Simulation summary

hexagonal La2O3 was studied in PBEsol, where its atomic volume equals 15.9 A^3/atom. In experiments on La2O3 (Ia-3), the volume is 18.62 Å³/atom (diffraction).
Ga2AsBr (#160) was studied in rev-vdW-DF2 (remark: doubtful), where its hole eff. mass (directional harmonic avg.) equals 0.566 mₑ.